First-principles data

| formula | space group | case | functional | remark | theoretical largest E$_g$ near the Fermi energy [eV] | theoretical occupied-unoccupied gap [eV] | lab value |
|---|---|---|---|---|---|---|---|
| monoclinic Mo$_4$S$_6$TeSe | #8 | - | HSE06 | - | 0.978 | 0.978 | - |
| rhombohedral GaAlSb$_2$ | #160 | silicon incorporated on the gallium sublattice (SiGa), 1/7 substitution | PBE | - | 0.395 | 0.000 | - |
| trigonal TiSnS$_4$ | #156 | neutral titanium vacancy (VTi), 24 atoms per supercell | PBE+D3(BJ) | doubtful: the moment doesn't fit the electron count, so bands are partly filled on this k-mesh | 0.412 | 0.000 | - |
| monoclinic Pb$_2$ZrTiO$_6$ | #6 | neutral oxygen vacancy (VO) (next to 1 Zr), 30 atoms per supercell | HSE06 | - | 2.103 | 1.190 | - |
| tetragonal MgF$_2$ | - | sulfur incorporated on the fluorine sublattice (SF), 1/16 substitution | PBE+D3(BJ) | - | 3.356 | 1.011 | undoped MgF2 (P42/mnm): band gap = 12.4 eV (reflectance) |
| monoclinic InCu$_7$O$_4$ | #10 | - | HSE06 | - | 0.519 | 0.519 | - |
| ScInAl4N6 | Cm | Cd substituting for Al (site 2 of 2), 8.33% Cd | LDA | - | 2.272 | 0.044 | - |
| trigonal MgZnTe$_2$ | #156 | - | HSE06@PBE | - | 2.216 | 2.216 | - |
| tetragonal Hf$_2$ZrTiO$_8$ | #121 | neutral oxygen vacancy (VO) (3-fold site), 24 atoms per supercell | LAK | - | 2.523 | 0.837 | - |
| willemite-II Si$_3$N$_4$ | #220 | - | PBE0 | - | 6.294 | 6.294 | Si3N4 (amorphous): band gap = 5.0 eV (298 K) |
| GaAl2N3 | Cm | neutral O interstitial, 36-atom cell | PBE0@PBE | - | 5.372 | 5.372 | GaAl2N3 (alloy, P63mc): band gap = 4.87 eV (film, optical transmittance and reflectance) |
| rhombohedral GeSb$_2$Se$_2$Te$_2$ | #160 | neutral antimony vacancy (VSb) (site 2 of 2), 28 atoms per supercell | PBE | - | 0.527 | 0.000 | - |